Computed values

Crystal & Symmetry & Case & Functional & Remark & Result & lab value \\
\hline
BiSbSe3 & - & isolated sheet, both in-plane lattice constants changed by +2.4% & PET-MAD-S 1.6+D3(BJ) (machine-learned potential) & without LO-TO splitting & top zone-centre optical mode 195 cm-1 & - \\
Pb3Si7 & #119 & - & DFT-r2SCAN & - & calculated bandgap energy 0.00 eV & - \\
FePd & P63/mmc & +5.4% shear strain between [1-100] and [0001] & DFT-PBEsol & - & net magnetization 1.57 μB/atom & unstrained FePd (disordered fcc, Fm-3m): saturation moment per atom 1.5 μB (298 K, atomically disordered) \\
ordered Ge0.5Si2.5C & #160 & - & DFT-PBEsol & - & length of lattice vector a 3.298 Å; c 36.59 Å; density ρ 3.428 g/cm^3; mean nearest-neighbour (NN) spacing 2.074 Å; minimum first-shell distance around C 1.903 Å; longest center-to-vertex distance in the C coordination polyhedron 1.995 Å & - \\
CuYS2 & Pnma & - & PBE+D3(BJ) & - & density ρ 4.579 g/cm^3; mean nearest-neighbour (NN) spacing 2.381 Å; length of lattice vector a 5.655 Å; b lattice parameter 3.884 Å; c 14.30 Å; average Y-site bond length (3 nearest neighbors) 2.662 Å & a = 13.453, b = 3.981, c = 6.291 Å (X-ray diffraction, on the paper's own axes) \\
ordered Mo0.5W0.5Te2 & #12 & +3.6% [010] uniaxial strain & rev-vdW-DF2 & doubtful & hole effective mass (harmonic mean over directions) 1.295 m_0; strain energy per atom 10.89 meV per atom & - \\
ordered HgSe0.5S0.5 & #115 & -3.6% equibiaxial strain in (100), other strain components zero & DFT (LDA) & - & mean nearest-neighbour (NN) spacing 2.496 Å; minimum first-shell distance around Hg 2.472 Å; longest center-to-vertex distance in the Hg coordination polyhedron 2.573 Å & - \\
Li2NiHfS4 & P2/m & - & PET-OMat-S (machine-learned potential) & without LO-TO splitting & top zone-centre optical mode 396 cm-1 & - \\
Mg2CdZn2Se5 & #160 & - & DFT-PBEsol & - & hole effective mass (harmonic mean over directions) 0.363 m_0 & - \\
NiAs-type CrAs & #194 & - & DFT-PBEsol & - & V/N 15.4 Å³ per atom & CrAs (Pnma): volume 15.57 Å³/atom (diffraction) \\
K2CuSb & #63 & ε_biax = +1% in the (001) plane & DFT-PBE & - & hole effective mass (harmonic mean over directions) 1.318 m_0; strain energy per atom 0.591 meV per atom; average in-plane stress (tensile positive) 0.305 GPa & - \\
rock-salt SnTe & - & - & DFT-PBE & - & V/N 32.7 Å³ per atom & volume 31.11 Å³/atom (diffraction) \\
LiLaPbP2 & Pmmm & +1.5% uniaxial strain along [100] & DFT-PBE & - & longest center-to-vertex distance in the La coordination polyhedron 3.144 Å; mean lateral strain ε_lat -0.248 % & - \\
Mo6Cu7 & #166 & ε_biax = +2% in the (0001) plane & DFT-PBEsol & - & DOS within ~0.4 eV of EF 0.828 states/eV per atom; strain energy per atom 12.29 meV per atom; average in-plane stress (tensile positive) 7.595 GPa & - \\
ThCr2Si2-type LaCo2Si2 & #139 & - & revPBE & - & V/N 16.5 Å³ per atom & volume 16.27 Å³/atom (diffraction) \\
antifluorite Rb2O & Fm-3m & - & DFT (LDA) & - & calculated min. direct gap 2.092 eV & - \\
PbSi5C3Ge3 & P3m1 & +2.25% uniaxial strain along [1-100] & DFT-PBEsol & - & length of lattice vector a 3.648 Å; c 17.96 Å; density ρ 4.899 g/cm^3; mean nearest-neighbour (NN) spacing 2.087 Å; minimum first-shell distance around Si 1.871 Å; longest center-to-vertex distance in the Si coordination polyhedron 2.377 Å & - \\
In5P2As3 & Imm2 & - & DFT-HSE06 & - & calculated bandgap energy 0.71 eV & In5P2As3 (alloy, F-43m): band gap 0.79 eV (film, 77 K, photoluminescence) \\
B3 AlP & - & - & GW (G₀W₀@PBE) & - & calculated bandgap energy 2.34 eV & band gap 2.45 eV (zincblende, 298 K, indirect) \\
Pt2CuAl & #123 & - & DFT-PBEsol & - & length of lattice vector a 3.944 Å; c 3.500 Å; density ρ 14.66 g/cm^3; mean nearest-neighbour (NN) spacing 2.636 Å; minimum first-shell distance around Cu 2.636 Å; longest center-to-vertex distance in the Cu coordination polyhedron 2.789 Å & - \\
cubic ZrO2 & #225 & at a pressure of 5 GPa & DFT-PBEsol & - & electron effective mass 0.74 m_0 & - \\
HfSnO4 & Pmmn & - & DFT-PBEsol & - & V/N 11.1 Å³ per atom & - \\
PbZrO3 & #62 & - & AM05 & doubtful: it includes the strain energy of another functional's geometry & E_f -2.54 eV per atom & - \\
AlBN2 & #160 & - & DFT (LDA) & - & calculated bandgap energy 3.13 eV & - \\
cubic WO3 & - & -2.4% [111] uniaxial strain & DFT (LDA) & - & calculated min. direct gap 1.472 eV & unstrained WO3 (P21/c): smallest direct gap 3.5 eV (direct optical gap, photoelectrochemical) \\
ordered W0.75Mo0.25O3 & #107 & ε_biax = +1.5% in the (100) plane & DFT-PBEsol & doubtful & hole effective mass (harmonic mean over directions) 1.829 m_0 & - \\
Sc2GaN3 & #164 & in the unit cell of Sc2InN3 & HSEsol & - & calculated bandgap energy 1.90 eV & - \\
SnSi2O6 & C222 & at 12 GPa & DFT-PBE & - & calculated bandgap energy 2.31 eV & - \\
SnCd2Se2Te & #164 & - & SevenNet-l3i5 (machine-learned potential) & - & G_Hill 19.68 GPa; E_VRH 52.51 GPa; C11 77.00 GPa; C12 39.84 GPa; C13 41.68 GPa; C33 74.02 GPa & - \\
Ca3CdO4 & #123 & - & r2SCAN+rVV10 & - & E_f -2.80 eV per atom & - \\
SmLaRh2Pt2 & #44 & - & DFT-r2SCAN & - & net magnetization 0.94 μB/atom & - \\
2H-WSSe & - & - & PBE+D3(BJ) & - & electron effective mass 0.47 m_0 & - \\